| crystal | space group | case | observed | method | remark | result |
|---|---|---|---|---|---|---|
| CaHgO2 | C2/m | - | - | r2SCAN+rVV10 | - | density 6.96 g/cm³; energy above competing phases -91 meV/atom; cohesive energy 4.12 eV/atom |
| TiNb2 | P-3m1 | - | TiNb2 (Im-3m): superconducting temperature 9.3 K | isotropic Eliashberg theory in PBEsol | - | superconducting temperature by isotropic Eliashberg theory 15.4 K |
| CaTa3O6 | Immm | - | - | r2SCAN meta-GGA | - | net moment 0.00 μB/atom |
| SrB2O4 | Pccn | - | SrB2O4 (Pbcn): refractive index 1.65 (powder, at 589 nm, middle principal value, grain immersion) | r2SCAN, of the electrons alone, at long wavelengths | - | birefringence 0.094; refractive index 1.649 |
| Lu4C3 | I-43d | carriers: holes | - | HSE06 with spin-orbit coupling where it matters, averaged at 300 K, over all directions | - | mean hole mass in HSE06 0.29 mₑ |
| Ba4Zr3TiO12 | P4/mmm | - | - | r2SCAN meta-GGA | - | shear modulus 104 GPa; Young's modulus 258 GPa |
| Ho3OsO7 | C2221 | - | - | HSE06 hybrid DFT | - | free path beyond which half of the heat is carried at 300 K by the Boltzmann equation in HSE06 27.9 nm; share of the heat-carrying phonons' scattering that is by four-phonon collisions at 300 K by the Boltzmann equation in HSE06 22.6 % |
| beta-YF3(101) surface | - | - | - | r2SCAN meta-GGA | - | surface energy 0.65 J/m2 |
| Cs6TlGaSb4 | Cm | - | - | r2SCAN meta-GGA | - | shear modulus 4 GPa; Young's modulus 11 GPa |
| Li2Ti3Pt2AuIn3(102) surface | I-4m2 | - | - | r2SCAN meta-GGA | may be polar | surface energy 1.59 J/m2 |
| GaAl2N3 | Cmc21 | - | GaAl2N3 (alloy, P63mc): band gap 4.87 eV (film, optical transmittance and reflectance) | evGW0 from r2SCAN | - | least direct gap by evGW0 5.55 eV |
| Sc2GeSi | Amm2 | spin-orbit: if heavy | - | r2SCAN meta-GGA | - | phonon-limited resistivity at 300 K along the best direction in r2SCAN, with any correction for spin-orbit coupling 9.43 μΩ cm; ratio of the highest to the lowest resistivity by direction in r2SCAN, with any correction for spin-orbit coupling 6.20; phonon-limited resistivity at 77 K by Ziman's formula 1.90 μΩ cm; rise of the phonon-limited resistivity with temperature at 300 K in r2SCAN, with any correction for spin-orbit coupling 0.394 % per K; Drude lifetime of the electrons at 300 K in r2SCAN, with any correction for spin-orbit coupling 16.4 fs; plasma energy in r2SCAN, with any correction for spin-orbit coupling 3.94 eV |
| Li2O2 | Pbca | - | Li2O2 (P63/mmc): formation enthalpy -144.8 kcal/mol, or -1.57 eV/atom | r2SCAN meta-GGA | - | energy of formation -1.48 eV/atom |
| SrCaTa3NbSi8O28 | P1 | - | - | r2SCAN meta-GGA | - | energy of formation -3.07 eV/atom |
| Ba5Nb5O14 | P2/m | - | - | r2SCAN meta-GGA | - | volume 14.3 Å³/atom |
| W3Si2O13 | R-3 | - | - | r2SCAN meta-GGA | - | shear modulus 44 GPa; Young's modulus 100 GPa |